Calculated properties

Experimentally, ZrFe2 (Fd-3m) has a shear modulus of 73.9 GPa (polycrystal, sound velocities) and a Young's modulus of 186 GPa (polycrystal, sound velocities).
Q: What does r²SCAN give for C15 ZrFe2?
A: The shear modulus is 84.6 GPa and the Young's modulus is 210 GPa.